Relaxed structures from a DFT study of interstitial Ru in C (Fd-3m)

They can include metastable forms and reference structures, such as a clean host or a free molecule. Learned potentials proposed many of the starting structures, and made any amorphous part.

A periodic cell (C128Ru, charge -4), relaxed in r2SCAN with forces of up to 0.34 eV/Å left:
129
Lattice="7.1195 -7.1195 0 7.1195 0 7.1195 0 -7.1195 7.1195" pbc="T T T"
C 6.666 -5.767 1.34
C 4.878 -3.995 1.339
C 3.095 -2.226 1.339
C 1.318 -0.446 1.333
C 7.539 -8.458 2.215
C 5.764 -6.632 2.243
C 3.985 -4.88 2.232
C 2.205 -3.111 2.226
C 6.66 -7.566 3.105
C 4.891 -5.788 3.106
C 8.449 -5.787 3.102
C 3.102 -3.995 3.124
C 6.67 -4.021 3.097
C 1.32 -2.217 3.113
C 4.882 -2.231 3.125
C 3.105 -0.447 3.115
C 5.783 -4.956 3.942
C 7.55 -10.235 4.004
C 5.768 -8.462 3.992
C 9.341 -8.459 4.007
C 3.984 -6.668 4.018
C 7.558 -6.689 3.99
C 2.206 -4.894 4.006
C 4.016 -3.117 4.026
C 4.927 -4.102 4.812
C 6.665 -9.342 4.888
C 4.88 -7.57 4.889
C 8.446 -7.561 4.894
C 3.1 -5.812 4.881
C 6.682 -5.821 4.871
C 10.217 -5.771 4.884
C 1.309 -3.988 4.879
C 8.456 -4.023 4.881
C 6.67 -2.282 4.879
C 3.132 -2.21 4.927
C 4.857 -0.385 4.876
C 5.943 -3.365 5.611
C 3.985 -4.95 5.739
C 7.547 -12.006 5.785
C 9.33 -10.252 5.767
C 5.767 -10.228 5.78
C 3.985 -8.46 5.778
C 7.555 -8.459 5.783
C 11.041 -8.265 5.78
C 2.193 -6.689 5.785
C 5.774 -6.696 5.776
C 9.31 -6.635 5.787
C 7.611 -4.963 5.769
C 3.012 -4.153 6.543
C 5.126 -2.906 6.536
C 6.749 -4.11 6.62
C 6.665 -11.112 6.675
C 4.88 -9.344 6.671
C 8.453 -9.334 6.682
C 3.094 -7.575 6.672
C 6.661 -7.573 6.674
C 10.162 -7.463 6.664
C 1.301 -5.806 6.678
C 4.892 -5.809 6.667
C 8.449 -5.792 6.665
C 11.995 -5.755 6.678
C 10.214 -3.995 6.671
C 8.428 -2.229 6.67
C 6.671 -0.386 6.69
C 11.883 -8.799 6.758
C 9.319 -12.047 7.535
C 7.527 -3.12 7.53
C 7.55 -13.779 7.555
C 5.77 -11.998 7.565
C 3.985 -10.231 7.566
C 7.559 -10.228 7.566
C 2.199 -8.458 7.56
C 5.768 -8.46 7.566
C 9.268 -8.36 7.586
C 12.882 -8.251 7.615
C 3.991 -6.689 7.562
C 7.535 -6.672 7.569
C 11.09 -6.613 7.577
C 5.825 -4.977 7.571
C 9.318 -4.881 7.564
Ru 10.974 -10.2 7.783
C 8.462 -11.116 8.444
C 3.109 -5.796 8.447
C 8.43 -3.995 8.449
C 6.62 -2.212 8.417
C 6.658 -9.347 8.461
C 4.879 -7.577 8.456
C 8.391 -7.519 8.45
C 12.005 -7.457 8.509
C 6.682 -5.824 8.452
C 10.205 -5.747 8.467
C 5.05 -4.224 8.58
C 9.939 -9.004 8.714
C 9.333 -13.807 9.336
C 11.138 -12.052 9.347
C 7.555 -12.008 9.329
C 12.918 -10.259 9.348
C 5.773 -10.234 9.347
C 3.99 -8.461 9.35
C 7.546 -4.897 9.344
C 9.311 -10.205 9.355
C 7.527 -8.455 9.359
C 11.083 -8.357 9.396
C 5.766 -6.694 9.361
C 9.312 -6.648 9.354
C 10.234 -11.117 10.205
C 11.994 -9.34 10.21
C 8.435 -5.775 10.24
C 6.68 -3.995 10.245
C 8.396 -9.358 10.269
C 6.644 -7.579 10.253
C 10.218 -7.518 10.278
C 4.88 -5.821 10.264
C 11.122 -13.784 11.121
C 9.345 -12.009 11.114
C 12.887 -12.016 11.12
C 7.541 -10.235 11.123
C 11.103 -10.23 11.107
C 9.306 -8.449 11.139
C 7.535 -6.674 11.132
C 5.749 -8.471 11.151
C 11.993 -11.109 12.005
C 10.214 -9.347 12.008
C 8.421 -7.577 12.023
C 6.656 -5.768 12.012
C 12.884 -13.757 12.9
C 11.105 -11.996 12.897
C 9.323 -10.235 12.894
C 7.517 -8.471 12.922

A periodic cell (C128Ru, charge -4, net moment 2 μB), relaxed in r2SCAN with forces of up to 0.56 eV/Å left:
129
Lattice="7.1195 -7.1195 0 7.1195 0 7.1195 0 -7.1195 7.1195" pbc="T T T"
C 6.665 -5.766 1.339
C 4.877 -3.995 1.337
C 3.093 -2.222 1.336
C 1.314 -0.444 1.336
C 7.545 -8.454 2.223
C 3.985 -4.877 2.231
C 2.203 -3.109 2.226
C 5.76 -6.627 2.251
C 6.663 -7.562 3.109
C 4.887 -5.782 3.112
C 8.449 -5.786 3.101
C 3.097 -3.991 3.123
C 6.666 -4.015 3.102
C 1.318 -2.217 3.114
C 4.877 -2.228 3.121
C 3.103 -0.445 3.116
C 7.546 -10.233 4.003
C 5.766 -8.46 3.993
C 9.34 -8.462 4.01
C 3.985 -6.665 4.016
C 7.556 -6.687 3.993
C 2.201 -4.892 4.006
C 5.772 -4.94 3.957
C 4.005 -3.119 4.018
C 4.909 -4.092 4.814
C 6.664 -9.342 4.885
C 4.879 -7.566 4.886
C 8.446 -7.562 4.893
C 3.097 -5.808 4.881
C 6.683 -5.819 4.873
C 10.22 -5.773 4.883
C 1.304 -3.989 4.873
C 8.455 -4.025 4.878
C 6.664 -2.283 4.875
C 3.121 -2.216 4.924
C 4.858 -0.399 4.879
C 5.93 -3.363 5.606
C 3.978 -4.942 5.74
C 7.544 -12.007 5.781
C 9.321 -10.253 5.765
C 5.765 -10.227 5.777
C 3.983 -8.459 5.776
C 7.548 -8.461 5.778
C 11.054 -8.301 5.777
C 2.189 -6.686 5.784
C 5.77 -6.693 5.772
C 9.318 -6.644 5.785
C 7.616 -4.972 5.76
C 2.991 -4.149 6.528
C 6.757 -4.113 6.617
C 6.663 -11.111 6.673
C 4.877 -9.344 6.667
C 8.446 -9.335 6.675
C 3.093 -7.572 6.671
C 6.661 -7.569 6.67
C 10.165 -7.481 6.666
C 1.299 -5.804 6.678
C 4.893 -5.809 6.665
C 8.454 -5.799 6.663
C 11.991 -5.756 6.676
C 10.214 -3.994 6.669
C 5.311 -2.888 6.678
C 8.427 -2.233 6.67
C 6.662 -0.382 6.699
C 11.892 -8.819 6.775
C 9.315 -12.041 7.533
C 7.532 -3.122 7.529
C 7.548 -13.775 7.559
C 5.768 -11.995 7.565
C 3.983 -10.23 7.561
C 7.554 -10.227 7.561
C 2.197 -8.457 7.56
C 5.768 -8.457 7.563
C 9.26 -8.37 7.584
C 12.873 -8.232 7.633
C 3.99 -6.686 7.557
C 7.538 -6.676 7.566
C 11.087 -6.615 7.579
C 5.836 -4.98 7.572
C 9.318 -4.883 7.563
Ru 11.002 -10.22 7.78
C 8.451 -11.116 8.442
C 8.389 -7.517 8.446
C 3.109 -5.797 8.443
C 6.688 -5.829 8.446
C 8.435 -3.996 8.449
C 6.618 -2.215 8.404
C 6.657 -9.343 8.457
C 4.881 -7.574 8.454
C 11.997 -7.448 8.521
C 10.203 -5.749 8.462
C 5.074 -4.235 8.58
C 9.936 -9.03 8.688
C 9.331 -13.802 9.334
C 11.144 -12.063 9.348
C 7.556 -12.006 9.329
C 12.916 -10.257 9.34
C 5.769 -10.233 9.345
C 3.988 -8.458 9.346
C 7.549 -4.897 9.342
C 9.292 -10.194 9.361
C 7.529 -8.451 9.357
C 11.077 -8.367 9.393
C 5.769 -6.693 9.356
C 9.308 -6.647 9.351
C 10.235 -11.115 10.206
C 11.993 -9.341 10.206
C 8.433 -5.774 10.238
C 6.681 -3.989 10.244
C 8.401 -9.357 10.267
C 6.644 -7.577 10.25
C 10.213 -7.518 10.279
C 4.878 -5.816 10.258
C 11.12 -13.786 11.122
C 9.344 -12.009 11.108
C 12.888 -12.011 11.118
C 7.541 -10.236 11.119
C 11.106 -10.225 11.105
C 5.749 -8.47 11.147
C 9.304 -8.45 11.139
C 7.535 -6.673 11.133
C 11.994 -11.109 12.004
C 10.214 -9.346 12.008
C 8.415 -7.575 12.027
C 6.652 -5.768 12.013
C 12.882 -13.76 12.903
C 11.105 -11.995 12.895
C 9.322 -10.234 12.894
C 7.507 -8.476 12.925

A periodic cell (C128Ru, charge -3, net moment 1 μB), relaxed in r2SCAN with forces of up to 0.41 eV/Å left:
129
Lattice="7.1195 -7.1195 0 7.1195 0 7.1195 0 -7.1195 7.1195" pbc="T T T"
C 6.666 -5.767 1.337
C 4.88 -3.994 1.339
C 3.096 -2.224 1.337
C 1.318 -0.445 1.331
C 7.542 -8.456 2.212
C 5.764 -6.633 2.242
C 3.987 -4.879 2.232
C 2.206 -3.112 2.225
C 6.661 -7.564 3.104
C 4.89 -5.788 3.106
C 8.45 -5.786 3.103
C 3.104 -3.995 3.125
C 6.669 -4.019 3.099
C 1.32 -2.218 3.113
C 4.883 -2.23 3.125
C 3.105 -0.446 3.116
C 5.782 -4.954 3.943
C 7.552 -10.236 4.003
C 5.769 -8.461 3.993
C 9.34 -8.457 4.008
C 3.984 -6.668 4.015
C 7.558 -6.69 3.99
C 2.207 -4.893 4.007
C 4.018 -3.119 4.025
C 4.927 -4.105 4.812
C 6.664 -9.341 4.887
C 4.881 -7.571 4.888
C 8.447 -7.562 4.892
C 3.101 -5.814 4.88
C 6.682 -5.819 4.872
C 10.219 -5.77 4.884
C 1.311 -3.989 4.879
C 8.454 -4.02 4.882
C 6.669 -2.278 4.884
C 3.132 -2.212 4.929
C 4.857 -0.386 4.881
C 5.944 -3.366 5.615
C 3.986 -4.955 5.738
C 7.548 -12.006 5.784
C 9.329 -10.252 5.766
C 5.769 -10.227 5.779
C 3.986 -8.46 5.779
C 7.554 -8.458 5.782
C 11.044 -8.264 5.777
C 2.194 -6.689 5.784
C 5.775 -6.696 5.775
C 9.311 -6.636 5.787
C 7.611 -4.96 5.769
C 3.009 -4.159 6.539
C 5.106 -2.913 6.523
C 6.752 -4.112 6.623
C 6.665 -11.112 6.674
C 4.88 -9.343 6.671
C 8.451 -9.334 6.681
C 3.096 -7.574 6.672
C 6.663 -7.572 6.672
C 10.159 -7.463 6.666
C 1.301 -5.804 6.678
C 4.892 -5.811 6.666
C 8.45 -5.792 6.666
C 11.994 -5.754 6.677
C 10.215 -3.994 6.671
C 8.43 -2.229 6.67
C 6.668 -0.385 6.693
C 11.886 -8.805 6.76
C 9.315 -12.05 7.535
C 7.531 -3.121 7.531
C 7.55 -13.778 7.557
C 5.771 -11.996 7.565
C 3.986 -10.229 7.564
C 7.558 -10.226 7.564
C 2.201 -8.458 7.56
C 5.769 -8.46 7.564
C 9.263 -8.364 7.583
C 12.882 -8.255 7.618
C 3.993 -6.689 7.56
C 7.537 -6.671 7.568
C 11.088 -6.613 7.578
C 5.828 -4.975 7.57
C 9.32 -4.88 7.563
Ru 10.969 -10.206 7.778
C 8.455 -11.116 8.444
C 8.389 -7.517 8.449
C 3.109 -5.801 8.446
C 8.431 -3.994 8.45
C 6.621 -2.216 8.415
C 6.658 -9.345 8.459
C 4.88 -7.577 8.456
C 12.003 -7.46 8.51
C 6.683 -5.825 8.451
C 10.207 -5.748 8.465
C 5.051 -4.218 8.571
C 9.937 -9.015 8.71
C 9.334 -13.804 9.336
C 7.557 -12.006 9.331
C 12.917 -10.263 9.345
C 5.772 -10.234 9.347
C 3.991 -8.46 9.349
C 7.548 -4.897 9.345
C 11.142 -12.061 9.354
C 9.294 -10.198 9.371
C 7.528 -8.451 9.359
C 11.083 -8.363 9.398
C 5.768 -6.693 9.359
C 9.313 -6.648 9.354
C 10.232 -11.117 10.21
C 11.991 -9.342 10.213
C 8.435 -5.774 10.239
C 6.681 -3.995 10.246
C 8.399 -9.356 10.27
C 6.645 -7.578 10.253
C 10.219 -7.519 10.279
C 4.878 -5.815 10.258
C 11.118 -13.781 11.121
C 9.342 -12.008 11.112
C 12.888 -12.012 11.122
C 7.543 -10.236 11.124
C 11.105 -10.227 11.108
C 9.309 -8.45 11.141
C 7.536 -6.673 11.133
C 5.748 -8.471 11.152
C 11.996 -11.111 12.007
C 10.214 -9.345 12.01
C 8.42 -7.575 12.027
C 6.657 -5.767 12.015
C 12.884 -13.757 12.903
C 11.105 -11.995 12.898
C 9.324 -10.234 12.896
C 7.518 -8.47 12.922

A periodic cell (C128Ru, charge -3, net moment 3 μB), relaxed in r2SCAN with forces of up to 0.45 eV/Å left:
129
Lattice="7.1195 -7.1195 0 7.1195 0 7.1195 0 -7.1195 7.1195" pbc="T T T"
C 6.666 -5.767 1.336
C 4.879 -3.996 1.338
C 3.096 -2.222 1.337
C 1.317 -0.443 1.331
C 7.543 -8.461 2.21
C 5.761 -6.634 2.242
C 3.987 -4.879 2.232
C 2.205 -3.11 2.227
C 6.657 -7.563 3.106
C 4.887 -5.789 3.106
C 8.449 -5.785 3.102
C 3.1 -3.993 3.125
C 6.669 -4.015 3.099
C 1.318 -2.221 3.113
C 4.879 -2.228 3.123
C 3.104 -0.444 3.117
C 5.778 -4.95 3.949
C 7.55 -10.234 4.007
C 5.766 -8.459 3.999
C 9.337 -8.459 4.009
C 3.986 -6.667 4.014
C 7.558 -6.691 3.992
C 2.203 -4.892 4.005
C 4.012 -3.118 4.02
C 4.922 -4.107 4.807
C 6.665 -9.343 4.889
C 4.881 -7.566 4.888
C 8.445 -7.563 4.893
C 3.099 -5.811 4.879
C 6.681 -5.82 4.872
C 10.219 -5.769 4.884
C 1.308 -3.987 4.875
C 8.456 -4.018 4.88
C 6.671 -2.27 4.882
C 3.121 -2.21 4.925
C 4.857 -0.394 4.881
C 5.948 -3.366 5.605
C 3.975 -4.95 5.739
C 7.546 -12.005 5.782
C 9.323 -10.251 5.769
C 5.767 -10.228 5.779
C 3.986 -8.458 5.778
C 7.55 -8.46 5.781
C 11.045 -8.277 5.778
C 2.193 -6.686 5.784
C 5.771 -6.692 5.776
C 9.31 -6.637 5.784
C 7.61 -4.956 5.768
C 2.986 -4.156 6.524
C 5.115 -2.917 6.517
C 6.757 -4.117 6.629
C 6.663 -11.111 6.674
C 4.878 -9.343 6.669
C 8.447 -9.334 6.677
C 3.096 -7.571 6.672
C 6.662 -7.569 6.673
C 10.158 -7.47 6.668
C 1.3 -5.803 6.678
C 4.891 -5.81 6.667
C 8.449 -5.793 6.665
C 11.992 -5.756 6.678
C 10.215 -3.994 6.672
C 8.429 -2.229 6.67
C 6.669 -0.391 6.694
C 11.887 -8.811 6.767
C 9.315 -12.043 7.532
C 7.533 -3.122 7.535
C 7.551 -13.776 7.558
C 5.769 -11.996 7.565
C 3.985 -10.23 7.563
C 7.555 -10.227 7.562
C 2.202 -8.456 7.562
C 5.769 -8.457 7.565
C 9.262 -8.369 7.586
C 12.884 -8.265 7.623
C 3.991 -6.686 7.559
C 7.54 -6.675 7.568
C 11.086 -6.617 7.579
C 5.833 -4.978 7.577
C 9.318 -4.881 7.564
Ru 11.014 -10.21 7.79
C 8.453 -11.116 8.443
C 8.39 -7.518 8.449
C 3.109 -5.795 8.445
C 6.688 -5.828 8.449
C 6.63 -2.208 8.433
C 6.658 -9.343 8.458
C 4.881 -7.574 8.456
C 11.999 -7.466 8.514
C 10.206 -5.748 8.465
C 8.428 -3.997 8.451
C 5.085 -4.235 8.595
C 9.941 -9.035 8.689
C 9.333 -13.801 9.335
C 7.56 -12.005 9.327
C 5.771 -10.233 9.345
C 3.99 -8.458 9.348
C 7.548 -4.898 9.346
C 11.146 -12.061 9.352
C 12.915 -10.255 9.351
C 9.292 -10.192 9.366
C 7.528 -8.45 9.358
C 11.081 -8.37 9.393
C 5.769 -6.692 9.358
C 9.312 -6.648 9.352
C 10.234 -11.116 10.21
C 11.994 -9.339 10.214
C 8.435 -5.776 10.239
C 6.684 -3.99 10.248
C 8.401 -9.354 10.27
C 6.645 -7.575 10.252
C 10.216 -7.518 10.279
C 4.877 -5.814 10.26
C 11.12 -13.783 11.121
C 9.343 -12.007 11.108
C 12.889 -12.009 11.122
C 7.546 -10.235 11.121
C 11.108 -10.226 11.109
C 9.309 -8.449 11.139
C 7.537 -6.672 11.134
C 5.748 -8.466 11.15
C 11.996 -11.11 12.007
C 10.216 -9.344 12.009
C 8.421 -7.572 12.025
C 6.654 -5.766 12.016
C 12.885 -13.76 12.903
C 11.105 -11.996 12.898
C 9.325 -10.233 12.896
C 7.519 -8.467 12.922

A periodic cell (C128Ru, net moment 2 μB), relaxed in r2SCAN with forces of up to 0.48 eV/Å left:
129
Lattice="7.1195 -7.1195 0 7.1195 0 7.1195 0 -7.1195 7.1195" pbc="T T T"
C 6.674 -5.731 1.259
C 4.894 -4.018 1.335
C 3.118 -2.243 1.336
C 1.402 -0.459 1.261
C 5.663 -6.5 2.041
C 0.633 -1.473 2.046
C 3.986 -4.891 2.233
C 2.245 -3.149 2.235
Ru 6.497 -7.754 3.06
C 4.879 -5.767 3.102
C 3.119 -4.018 3.118
C 6.702 -4.026 3.108
C 1.368 -2.257 3.106
C 4.894 -2.242 3.12
C 3.108 -0.436 3.109
C 7.742 -6.489 3.314
C 7.556 -10.248 4.017
C 9.322 -8.451 4.018
C 4.007 -6.698 4.015
C 2.227 -4.908 4.01
C 5.803 -4.933 4.017
C 4.005 -3.129 4.009
C 5.579 -8.683 4.311
C 7.429 -6.828 4.515
C 3.123 -5.798 4.895
C 10.21 -5.817 4.88
C 1.339 -4.015 4.896
C 4.907 -4.022 4.893
C 8.439 -4.046 4.878
C 3.115 -2.23 4.894
C 6.678 -2.243 4.89
C 4.893 -0.459 4.89
C 6.655 -9.424 4.994
C 4.834 -7.601 4.993
C 8.452 -7.659 5.074
C 6.592 -5.81 5.077
C 7.564 -12.026 5.779
C 5.777 -10.3 5.835
C 9.346 -10.242 5.787
C 3.956 -8.48 5.833
C 11.123 -8.465 5.784
C 2.229 -6.689 5.779
C 9.344 -6.707 5.832
C 4.012 -4.908 5.787
C 7.548 -4.912 5.832
C 5.789 -3.131 5.784
C 7.562 -8.537 5.892
C 5.717 -6.695 5.893
C 6.669 -11.146 6.679
C 4.882 -9.375 6.706
C 8.457 -9.379 6.716
C 3.111 -7.584 6.679
C 6.656 -7.601 6.743
C 10.236 -7.577 6.684
C 1.347 -5.789 6.655
C 4.876 -5.799 6.718
C 8.452 -5.805 6.707
C 12.004 -5.796 6.656
C 3.131 -4.006 6.66
C 6.677 -4.02 6.685
C 10.224 -4.031 6.676
C 8.459 -2.252 6.656
C 4.904 -2.233 6.667
C 6.683 -0.453 6.657
C 7.573 -13.798 7.534
C 5.783 -12.004 7.525
C 9.365 -12.007 7.532
C 2.248 -8.473 7.525
C 12.914 -8.457 7.542
C 11.099 -6.686 7.539
C 7.569 -3.155 7.54
C 3.996 -10.259 7.576
C 7.568 -10.24 7.56
C 11.138 -10.236 7.566
C 5.771 -8.484 7.604
C 9.35 -8.47 7.584
C 4.014 -6.686 7.561
C 7.558 -6.696 7.599
C 5.783 -4.905 7.585
C 9.338 -4.916 7.579
C 8.473 -11.077 8.397
C 11.99 -7.54 8.402
C 3.177 -5.784 8.399
C 6.709 -2.264 8.406
C 6.675 -9.366 8.472
C 10.253 -9.344 8.462
C 4.89 -7.581 8.473
C 8.459 -7.582 8.475
C 6.674 -5.798 8.475
C 10.229 -5.797 8.46
C 4.912 -4.004 8.463
C 8.458 -4.027 8.462
C 9.442 -13.769 9.232
C 7.604 -11.928 9.23
C 11.144 -12.017 9.335
C 9.357 -10.229 9.334
C 5.784 -10.257 9.354
C 12.92 -10.245 9.358
C 3.996 -8.47 9.355
C 7.564 -8.473 9.357
C 11.131 -8.453 9.357
C 5.781 -6.691 9.357
C 9.345 -6.689 9.357
C 7.565 -4.909 9.357
C 8.628 -12.746 9.974
C 10.247 -11.129 10.229
C 8.461 -9.359 10.237
C 6.675 -7.58 10.242
C 10.24 -7.578 10.245
C 4.897 -5.796 10.237
C 8.458 -5.798 10.243
C 6.679 -4.017 10.246
C 11.984 -9.393 10.28
C 11.117 -13.808 11.121
C 9.359 -12.014 11.079
C 12.9 -12.032 11.129
C 7.566 -10.256 11.121
C 11.098 -10.277 11.131
C 5.782 -8.472 11.126
C 9.343 -8.473 11.129
C 7.565 -6.69 11.127
C 12.003 -11.16 12.026
C 10.216 -9.374 12.025
C 8.458 -7.58 12.012
C 6.676 -5.798 12.012
C 12.9 -13.807 12.893
C 11.102 -12.044 12.896
C 9.329 -10.273 12.895
C 7.566 -8.473 12.894
